Q: What does r2SCAN meta-GGA give for Cu2SiSe3 (Cc) (-1.6% biaxial strain in the (010) plane)?
A: The lattice constant a is 6.571 Å, the lattice constant b is 11.88 Å, the lattice constant c is 6.573 Å, the density is 5.352 g/cm³, the mean distance to the nearest neighbour is 2.311 Å and the shortest distance from Cu to its first shell of neighbours is 2.370 Å.
When Cu2SiSe3 (Cc) is measured, a = 6.669, b = 11.797, c = 6.633 Å (single crystal, single-crystal X-ray diffraction, on the paper's own axes). When unstrained Cu2SiSe3 (β, monoclinic, Cc) is measured, the density is 5.15 g/cm³.

Q: What does r2SCAN meta-GGA give for Co9B2Ge4 (I-42m) (+4.5% uniaxial strain along [001])?
A: The lattice constant a is 8.570 Å, the lattice constant c is 4.458 Å, the density is 8.545 g/cm³, the mean distance to the nearest neighbour is 2.173 Å, the shortest distance from B to its first shell of neighbours is 2.114 Å and the longest distance from B to its first shell of neighbours is 2.229 Å.